First-principles data

Compound, Symmetry, System, Method, Remark, Result, experimental value
disodium molybdate (Na₂MoO₄), #227, +1% uniaxial strain along [001], PBEsol+U, doubtful: the result may have an error that comes from the set-up or the analysis, conduction-band effective mass 4.47 m0, -
TaN, P63mc, on the lattice of WN, r2SCAN+SOC, doubtful: the gap is so narrow that the bands may be crossed or inverted, calculated band gap 0.03 eV, "unstrained TaN (ε, hexagonal B35): band gap 0 eV (a metal, no gap)"
TiSSe, -, "sheet, +3% biaxial strain in its plane", GFN1-xTB (tight binding), -, lowest ω_opt(Γ) (< 0 if imaginary) 153.2 cm⁻¹, -
WMo₃S₈, #25, "+2.4% biaxial strain in the (010) plane, other dimensions held", PBE+D3(BJ), -, mean nearest-neighbour distance 2.417 angstrom; min. W–1NN distance 2.414 angstrom; distance from W to its farthest first-shell neighbor 2.421 angstrom, -
MgP₂SnS₆, -, atomically thin sheet, LDA, -, calculated band gap 1.73 eV, -
Li₄H₃O₃I, #11, -, PBE, -, Voigt–Reuss–Hill shear modulus 8.39 GPa; VRH-averaged elastic modulus E 21.90 GPa; Poisson's ratio (Voigt–Reuss–Hill average) 0.305; longitudinal wave velocity of the polycrystalline aggregate 3.639 km s⁻¹; polycrystalline transverse sound velocity 1.929 km s⁻¹, -
Ge₈SSe₄Te₃, #6, +3% uniaxial strain along [010], HSE06@PBE, -, calculated band gap 0.88 eV, -
h-boron nitride, -, -, B3PW91, -, calculated lowest direct bandgap 5.218 eV, "BN (hexagonal (h-BN), P63/mmc): smallest direct gap 6.4 eV (film, 300 K, photocurrent spectroscopy)"